DFT results

Within r2SCAN+U+rVV10, Cu₃LuO₆ [C2/m] is found to have a calculated min. direct gap of 0.80 eV.

Within HSE06, Na3BiO4 [P2/c] is found to have a calculated min. direct gap of 2.75 eV and a calculated band gap in the presence of spin-orbit coupling of 2.64 eV. Experiment gives Na3BiO4 (P2/c) a band gap of 2.61 eV (monoclinic, powder).

Within HSE06, F₈Ge₃ [P2₁/c] is found to have a calculated min. direct gap of 5.87 eV, a calculated band gap in the presence of spin-orbit coupling of 5.84 eV, a ρ_calc of 3.74 g cm⁻³ and an E_hull (compound itself excluded from the hull) of -7 meV/atom.

lanthanum orthotellurate [P2₁] was studied in HSE06, where its calculated min. direct gap equals 5.03 eV and its calculated band gap in the presence of spin-orbit coupling equals 5.02 eV. Measurements on La2TeO6 (P212121) find an optical gap of 4.3 eV (roughly, at an unstated temperature, from a diffuse-reflectance Tauc plot, on a powder).

KO₄RbTi [Cc] was studied in HSE06, where its calculated min. direct gap equals 5.00 eV, its calculated band gap in the presence of spin-orbit coupling equals 4.94 eV, its ρ_calc equals 3.58 g cm⁻³ and its E_hull (compound itself excluded from the hull) equals 40 meV/atom.

Within HSE06, A-type lanthanum sesquioxide is found to have a calculated min. direct gap of 5.42 eV and a calculated band gap in the presence of spin-orbit coupling of 5.27 eV. As measured, it has a band gap of 5.5 eV (optical edge). As measured, La2O3 (C-form, Ia-3) has an optical gap of 5.6 eV (film, onset of strong absorption, UV absorption edge).

zinc germanium diphosphide [I4̄] was studied in HSE06, where its calculated min. direct gap equals 1.52 eV and its calculated band gap in the presence of spin-orbit coupling equals 1.21 eV. Experiment gives ZnGeP2 (I-42d) a smallest direct gap of 2.34 eV (300 K, reflectance spectra). Experiment gives ZnGeP2 (chalcopyrite, I-42d) a band gap of 2.2 eV (298 K).

AlGa₄N₅ [I4̄] was studied in HSE06, where its calculated min. direct gap equals 3.54 eV and its calculated band gap in the presence of spin-orbit coupling equals 3.53 eV. Measurements on Al0.2Ga0.8N (alloy, P63mc) find an optical gap of 3.88 eV (film, n-type, on sapphire, from transmission cut-off near 320 nm, nominal composition, optical transmission) and a band gap of 3.81 eV (film, photoluminescence peak).

KGeBr3 [Pnma] was studied in HSE06, where its calculated min. direct gap equals 1.68 eV, its calculated band gap in the presence of spin-orbit coupling equals 1.60 eV, its ρ_calc equals 3.65 g cm⁻³ and its E_hull (compound itself excluded from the hull) equals 28 meV/atom.

rutile (titanium(IV) oxide) was studied in HSE06, where its calculated min. direct gap equals 3.44 eV, its ρ_calc equals 4.29 g cm⁻³ and its E_hull (compound itself excluded from the hull) equals 31 meV/atom. As measured, TiO2 (P42/mnm) has a smallest direct gap of 3.2 eV (rutile) and a density of 4.23 g/cm³ (rutile, from specific gravity).

Within HSE06, BaLuCuS3 [Cmcm] is found to have a calculated min. direct gap of 2.32 eV and a calculated band gap in the presence of spin-orbit coupling of 2.06 eV.

TaMoO4 [P-421m] was studied in HSE06, where its calculated min. direct gap equals 2.21 eV and its ρ_calc equals 7.99 g cm⁻³.